Task: estimate the DFT-LDA result for K2Ca2PAs [P4mm] (remark: doubtful: it includes the strain energy of another functional's geometry).
Answer: energy of formation -0.9 eV/atom

Q: What does AM05 give for Sc2SeS [R-3m]?
A: The energy of formation is -1.8 eV/atom.

Task: estimate the DFT-LDA result for AuBiW2O8 [I-4] (remark: doubtful: it includes the strain energy of another functional's geometry).
Answer: energy of formation -1.8 eV/atom

Q: What does HSE06 hybrid DFT give for CsKOsO4 [I-4]?
A: The energy of formation is -1.3 eV/atom.

Q: What does r2SCAN meta-GGA give for BaMgSe2 [P63/mmc]?
A: The energy of formation is -1.8 eV/atom.

Task: estimate the optB86b-vdW result for MgRh3B [P63/mmc].
Answer: energy of formation -0.4 eV/atom

Q: What does PET-MAD-S 1.6 (machine-learned potential) give for Cs2AuBr [Cmcm]?
A: The energy of formation is -1.2 eV/atom.

Q: What does HSE06 hybrid DFT give for HfTi2Au [P4/mmm]?
A: The energy of formation is -0.2 eV/atom.

Q: What does DFT (PBEsol) give for K2CdThS4 [P2/m]?
A: The energy of formation is -1.4 eV/atom.

Task: estimate the optPBE-vdW result for Y3ZnAl2 [P4/mmm].
Answer: energy of formation -0.4 eV/atom

Q: What does r2SCAN+SOC give for HfZrS3Te [Cm] (remark: doubtful: it includes the strain energy of another functional's geometry)?
A: The energy of formation is -1.6 eV/atom.

Q: What does DFT (PBEsol) give for Sr2Si3GeO10 [P-1]?
A: The energy of formation is -2.7 eV/atom.

Q: What does r2SCAN+D3(BJ) give for BiPSe2I2 [Pm]?
A: The energy of formation is -0.3 eV/atom.

Q: What does r2SCAN-L give for Sc2GeSe [R-3m]?
A: The energy of formation is -1.4 eV/atom.

Task: estimate the HSE06 hybrid DFT result for Y4MgAg [P4/mmm] (remark: doubtful: it includes the strain energy of another functional's geometry).
Answer: energy of formation -0.1 eV/atom

Task: estimate the r2SCAN+D3(BJ) result for CsLiTe [P-6m2] (remark: doubtful: it includes the strain energy of another functional's geometry).
Answer: energy of formation -1.2 eV/atom

Task: estimate the DFT (PBEsol) result for SrCaTi2O6 [Pmc21].
Answer: energy of formation -3.2 eV/atom

Task: estimate the DFT (PBEsol) result for ScInN2 [I41/amd].
Answer: energy of formation -0.9 eV/atom

Q: What does HSE06 hybrid DFT give for YOs [P63/mmc]?
A: The energy of formation is -0.2 eV/atom.

Task: estimate the PET-OMat-S (machine-learned potential) result for TaNb5Ir2 [I4/mmm].
Answer: energy of formation -0.3 eV/atom

Task: estimate the SG4 result for Hf2Ta3VC6 [P3m1].
Answer: energy of formation -0.8 eV/atom

Q: What does DFT (PBEsol) give for MoGe [P213]?
A: The energy of formation is -0.2 eV/atom.

Task: estimate the DFT-LDA result for LaTaO4 [Cmc21] (remark: doubtful: it includes the strain energy of another functional's geometry).
Answer: energy of formation -3.6 eV/atom

Q: What does r2SCAN meta-GGA give for Cs2O [P42/mnm]?
A: The energy of formation is -1.1 eV/atom.
Measurements on Cs2O (R-3m) find a formation enthalpy of -345.9 kJ/mol (298 K, thermochemical tables).

Task: estimate the DFT (PBEsol) result for CdHg2S3 [Imm2].
Answer: energy of formation -0.3 eV/atom

Task: estimate the rVV10 result for Li2TeI4Br2 [C2].
Answer: energy of formation -1.0 eV/atom

Task: estimate the HSE06 hybrid DFT result for CdSnPAs [R3m].
Answer: energy of formation -0.1 eV/atom

Q: What does HSE06 hybrid DFT give for Ti2Ru3Ga [P4/mmm]?
A: The energy of formation is -0.9 eV/atom.

Q: What does WC give for Al2CO [R-3m]?
A: The energy of formation is -1.3 eV/atom.

Task: estimate the DFT-LDA result for In2Al2NSb3 [Pmm2].
Answer: energy of formation -0.1 eV/atom

Task: estimate the r2SCAN+SOC result for Li2ThGeSe4 [P2/m].
Answer: energy of formation -1.3 eV/atom

Task: estimate the r2SCAN meta-GGA result for Cu3Nb2O8 [P-1] (remark: not the ground state).
Answer: energy of formation -1.9 eV/atom